Computed values

Crystal  Space group  Case  experimental value  Theory  Result
YZnAl$_4$ intermetallic  No. 216  -  -  DFT (r2SCAN)  V/N 19.0 A^3/atom
Ge$_2$Te$_3$  No. 162  under uniaxial strain of +1.5% in the [0001] direction, other dimensions fixed  -  DFT (LDA)  computed E$_g$ 0.00 eV
silicon disulfide (SiS$_2$)  No. 15  -  SiS2 (I-42d): volume 21.34 Å³/atom (diffraction)  hybrid DFT (HSE06)  V/N 21.7 A^3/atom
Y$_2$Hg$_2$In intermetallic  No. 127  -1.5% (100) biaxial strain  -  DFT (r2SCAN)  V/N 25.1 A^3/atom
strontium manganese nitride (SrMn$_2$N$_3$)  No. 63  -  -  DFT (PBEsol)  density of states within about 0.4 eV of the Fermi energy 0.577 states/eV per atom
In3AsSb2  Cm  -  -  SG4  density of states within about 0.2 eV of the Fermi energy 0.407 states/eV per atom
BiSbSe$_2$Te  No. 166  -  -  r²SCAN+D3(BJ)  hole eff. mass (directional harmonic avg.) 0.486 m0
ReTa₂S₂Se₄  P3m1  -  -  MS0  reflectance (589 nm) 26.35 %; optical constant n at 589 nm 2.953; 589 nm extinction coefficient 0.641; optical constant n at 193 nm 2.094; 193 nm extinction coefficient 2.055
tantalum phosphide (TaP)  No. 109  +3% (100) biaxial strain  -  DFT (r2SCAN)  V/N 16.3 A^3/atom
Ta$_4$Cu intermetallic  No. 87  -  -  DFT (r2SCAN)  density of states within about 0.2 eV of the Fermi energy 1.028 states/eV per atom; G$_{VRH}$ 30.38 GPa; isotropic Young's modulus in the Voigt–Reuss–Hill (VRH) scheme 86.61 GPa; elastic stiffness constant C$_{11}$ 245.4 GPa; elastic stiffness constant C$_{12}$ 167.7 GPa; elastic stiffness constant C$_{13}$ 168.7 GPa
CdZn2SeTe2  P3m1  +0.75% uniaxial strain along [11-20]  -  hybrid DFT (HSE06)  mean transverse strain ε$_{trans}$ -0.202 %
H$_4$NiO$_2$I$_2$  No. 53  external pressure of 2.5 GPa  -  GW (G₀W₀@r²SCAN)  computed E$_g$ 3.13 eV
YTi$_2$S$_4$I  No. 123  -3% biaxial strain parallel to (001), zero out-of-plane strain  -  LAK  density of states within about 0.2 eV of the Fermi energy 0.545 states/eV per atom
barium aluminum niobate (Ba$_2$AlNbO$_6$)  No. 225  +1% (111) biaxial strain  -  hybrid DFT (HSE06)  unit-cell parameter a 7.988 Å; mass per unit volume 6.394 g/cc; average nearest-neighbour interatomic distance 2.154 Å; minimum distance from Ba to its nearest neighbors 2.807 Å; first-shell Ba bond distance (max.) 2.838 Å; out-of-plane strain normal to (111) -0.448 %
yttrium tantalate (YTaO$_4$)  No. 115  external pressure of 10 GPa  -  WC  hole eff. mass (directional harmonic avg.) 1.323 m0
M'-lutetium tantalate  -  +1.5% (010) biaxial strain  -  SCAN  electron effective mass 2.01 m0
MnRh$_2$In intermetallic  No. 123  -  -  DFT (PBEsol)  total magnetic moment per atom 1.07 μB/atom
Al$_2$CoSn intermetallic  No. 194  -  -  SevenNet-l3i5 (machine-learned potential)  lowest zone-centre optic mode frequency (negative when imaginary) -54.67 cm-1
indium lutetium nitride (InLu$_5$N$_6$)  No. 12  -  -  DFT (r2SCAN)  E$_{form}$ -1.71 eV per atom
Ba4C2N4Br2ICl  P1  -  -  DFT (LDA)  computed lowest direct bandgap 3.839 eV
niobium molybdenum carbide (NbMoC$_2$)  No. 174  -  -  hybrid DFT (HSE06)  computed E$_g$ 0.00 eV
Sb$_4$O$_2$S$_2$TeSe  No. 2  P$\bar{1}$-type order, 100% pairs of dissimilar atoms  -  rev-vdW-DF2  E$_{form}$ -0.66 eV per atom
Ba4ZrTaRu2O12  R-3m  -1% biaxial strain in the (0001) plane  -  DFT (r2SCAN)  density of states within about 0.4 eV of the Fermi energy 0.227 states/eV per atom; spin polarisation in the vicinity of the Fermi level -98.88 %; maximum local spin moment 0.945 μ_B; strain-induced change in total energy 2.094 meV atom⁻¹; half-trace of the in-plane stress tensor (compression negative) -2.391 GPa
Ga$_2$Al$_4$P$_3$Sb$_3$  No. 115  P$\bar{4}$m2-type order, 22% pairs of dissimilar atoms  -  hybrid DFT (HSE06)  unit-cell parameter a 4.102 Å; c lattice constant 17.48 Å; mass per unit volume 3.982 g/cc; average nearest-neighbour interatomic distance 2.472 Å